Computed values

According to DFT (r2SCAN), tetragonal Sr₄Ir₄AlCdSi₂ (I4mm) has a mean atomic volume of 24.1 A^3/atom. At the MACE-MPA-0 (machine-learned potential) level, K6OTe2 (Fm-3m) shows a mean atomic volume of 36.3 A^3/atom. According to DFT (PBEsol), orthorhombic SrO₂ (strontium dioxide) (Cmcm) has a mean atomic volume of 17.0 A^3/atom. In the lab, SrO2 (I4/mmm) shows a volume of 13.76 Å³/atom (diffraction). At the DFT (r2SCAN) level, tetragonal MgTaRu₂ (P4/mmm) shows a mean atomic volume of 15.3 A^3/atom. According to PET-OMat-S (machine-learned potential), trigonal LuSc₃In₂N₆ (P3m1) has a mean atomic volume of 12.3 A^3/atom. According to DFT (r2SCAN), Lu2Mn3Fe (R-3m) (remark: doubtful) has a mean atomic volume of 18.4 A^3/atom. At the DFT (PBEsol) level, orthorhombic PtGeS (Pca2₁) shows a mean atomic volume of 16.8 A^3/atom. At the DFT (r2SCAN) level, rhombohedral Ag₃ScCl₆ (R-3) shows a mean atomic volume of 23.6 A^3/atom. According to hybrid DFT (HSE06), tetragonal Li₂AgCu₂ (I4/mmm) has a mean atomic volume of 14.0 A^3/atom. At the DFT (PBEsol) level, La5YAu4Ag2 (I4mm) shows a mean atomic volume of 25.4 A^3/atom. According to SCAN, tetragonal NbPtAl₂ (P4/mmm) (+1.5% uniaxial strain parallel to [001]) (remark: doubtful: it relaxed to a cell whose proportions differ from the given one's by over 8%) has a mean atomic volume of 15.3 A^3/atom. According to hybrid DFT (HSE06), cubic Cd₃GeN (Pm-3m) has a mean atomic volume of 19.0 A^3/atom. At the r2SCAN+D3(BJ)-ATM level, monoclinic Sr₂N₂Cl (C2/c) shows a mean atomic volume of 19.6 A^3/atom. At the r2SCAN+D3(BJ) level, NaCdP (F-43m) shows a mean atomic volume of 21.1 A^3/atom. At the DFT (PBEsol) level, KTaO3 (Cmmm) shows a mean atomic volume of 13.3 A^3/atom. As measured, KTaO3 (Pm-3m) has a volume of 12.69 Å³/atom (298 K, diffraction). At the DFT (LDA) level, monoclinic Ti₂PS₂ (C2/m) shows a mean atomic volume of 16.4 A^3/atom.